At the MACE-MPA-0 (machine-learned potential) level, Fe6Co in R-3m (remark: without LO-TO splitting) shows a highest phonon wavenumber at q = 0 (without LO–TO splitting) of 253 cm⁻¹.
According to r2SCAN+D3(BJ), BNH2 in P43212 (under 0.5 GPa pressure) (remark: without LO-TO splitting) has a highest phonon wavenumber at q = 0 (without LO–TO splitting) of 3602 cm⁻¹. As measured, BNH2 (P43212) at ambient pressure has a highest zone-centre phonon of 3442 cm⁻¹ (105 K, ATR infrared spectroscopy).
According to rVV10, HgSnSeTe in R3m (remark: without LO-TO splitting) has a highest phonon wavenumber at q = 0 (without LO–TO splitting) of 116 cm⁻¹.
At the PET-MAD-S 1.6+D3(BJ) (machine-learned potential) level, Al2Se5 in C2/m (remark: without LO-TO splitting) shows a highest phonon wavenumber at q = 0 (without LO–TO splitting) of 464 cm⁻¹.
At the PET-MAD-S 1.6+D3(BJ) (machine-learned potential) level, CsRbAu2SSe in Amm2 (remark: without LO-TO splitting) shows a highest phonon wavenumber at q = 0 (without LO–TO splitting) of 335 cm⁻¹.
At the rVV10 level, C2H6IN in Pbca (remark: without LO-TO splitting) shows a highest phonon wavenumber at q = 0 (without LO–TO splitting) of 3032 cm⁻¹.
At the DFT (PBEsol) level, Li2ZnTi3O8 in P213 (+1.6% biaxial strain in the (001) plane) (remark: without LO-TO splitting) shows a highest phonon wavenumber at q = 0 (without LO–TO splitting) of 710 cm⁻¹.
At the DFT (PBEsol) level, kotulskite (PdTe) in P63/mmc (+1.5% shear deformation between [1-100] and [0001]) (remark: without LO-TO splitting) shows a highest phonon wavenumber at q = 0 (without LO–TO splitting) of 185 cm⁻¹.